Simulation summary

Crystal	Space group	Case	Method	Ionization potential (IP) [eV]	measured
zincblende CdTe	F-43m	(1 1 0) slab, 7.0 Å film	revPBE+D3(BJ)	5.20	ionisation energy 5.78 eV ((110) face)
rhombohedral As1 In5 P1 Sb3	R3m	(11-20) slab, 4.5 Å film	PBEsol+D3(BJ)	4.93	-